DFT results

[PBE0@PBE] BiNaO₆Sr₃ in R3̄c, +2.4% strain along [11̄00], no Poisson relaxation: calculated Eg = 3.9 eV
[PBE+D3] CuSe in P4/nmm, +1.6% biaxial strain in the (001) plane: volume = 18 Å3/atom; vs lab value: unstrained CuSe (P63/mmc): volume = 19.31 Å³/atom (diffraction)
[PBE] VSnS2Se2 in P3m1: magnetic moment per atom = 0.2 μB/atom
[MS2] ScY2Al2N5 in R3m: conduction-band effective mass = 0.30 m_0
[PBEsol] HfO₇Sr₃Zr in I4mm, lattice parameters set to Sr₃HfTiO₇ values: mean nearest-neighbour (NN) spacing = 2.135 Å, Zr-site bond length averaged over the 6 nearest neighbours = 2.023 Å
[GFN1-xTB (tight binding)] InGaPAs in P3m1, at 4 GPa (remark: without LO-TO splitting): highest Γ-point phonon frequency = 348 1/cm
[MACE-MPA-0 (machine-learned potential)] CdGaO₈Sc₃Zn in R3m: bulk modulus B0 = 149 GPa
[PBE+D3(BJ)] PdS2 in Pbca, +1.6% biaxial strain in the (010) plane, other dimensions held: mean nearest-neighbour (NN) spacing = 2.169 Å, minimum first-shell coordination distance d_min of Pd = 2.337 Å, longest Pd bond length in the first coordination shell = 2.363 Å
[PW91] lanthanum gadolinium oxide in P3m1: magnetic moment per atom = 1.4 μB/atom
[PBE] AuB₄C₄Li₃ in P2/m: mass density = 4.925 g/cm³, mean nearest-neighbour (NN) spacing = 1.845 Å, unit-cell parameter a = 4.813 Å, lattice parameter b = 2.757 Å, lattice constant c = 7.976 Å, angle β between the conventional lattice vectors a and c = 100.1 °
[r2SCAN0] O₆Pb₂SnTi in Fm3̄m, (001)-plane biaxial strain: -2.25%: calculated Eg = 5.2 eV
[PBEsol] AgIn in R3̄m (remark: doubtful): average electron speed at the Fermi level = 12.18 10⁵ m/s
[PET-OMAD-S (machine-learned potential)] NaBiS2 in Cmmm: aggregate shear-wave velocity VS = 2.240 km s⁻¹, Debye temperature from elastic wave velocities = 258.9 K
[SevenNet-0+D3(BJ) (machine-learned potential)] calcium dibromide in P3̄m1: total energy with respect to the Pnnm structure = -4.95 meV atom⁻¹
[rVV10] SnPF in P-6m2: DOS within ~0.2 eV of EF = 0.320 states/eV per atom, average electron speed at the Fermi level = 7.841 10⁵ m/s
[PBEsol] GeSb2Se2Te2, sheet, +2.25% uniaxial strain along a shortest lattice vector, other dimensions held: E_strained − E_unstrained = 2.679 meV atom⁻¹, uniaxial stress as force per unit width (positive for tension) = 2.026 N/m
[MACE-MPA-0 (machine-learned potential)] GaInPSb in Pmm2: shear modulus (VRH average) = 23.80 GPa, E_Hill = 62.07 GPa, Hill-averaged Poisson ratio = 0.304, empirically predicted hardness HV = 3.594 GPa, polycrystalline longitudinal sound velocity = 4.111 km s⁻¹, aggregate shear-wave velocity VS = 2.182 km s⁻¹
[r²SCAN] elemental ruthenium, (0001)-plane biaxial strain: +0.75%: frequency of the lowest Γ-point optical mode (negative values denote imaginary frequencies) = 191.8 1/cm
[MACE-MPA-0 (machine-learned potential)] HgPbSSe in P3m1 (remark: without LO-TO splitting): highest Γ-point phonon frequency = 166 1/cm
[GLLB-SC] Al₅In₃N₈ in P3m1, ε_[0001] = +1.5%, uniaxial: calculated lowest direct band-gap energy E_dir = 1.075 eV
[PBE+U] AgCrGe2O6 in C2/c: volume = 12 Å3/atom
[PBEsol] HfSe₄V, freestanding sheet, isotropic in-plane strain of +1%: DOS within ~0.2 eV of EF = 0.469 states/eV per atom, DOS spin polarization near EF = 78.16 %, maximum atom-resolved spin moment = 1.177 μ_B, E_strained − E_unstrained = 1.664 meV atom⁻¹, average in-plane stress σ2D (+ tensile, − compressive) = 0.778 N/m
[PBE] RuNi in R-3m, +0.8% biaxial strain in the (0001) plane: volume = 13 Å3/atom
[PBE] NbMo in Cmmm, at 16 GPa: longest Nb bond length in the first coordination shell = 2.743 Å, change in cell volume = -6.316 %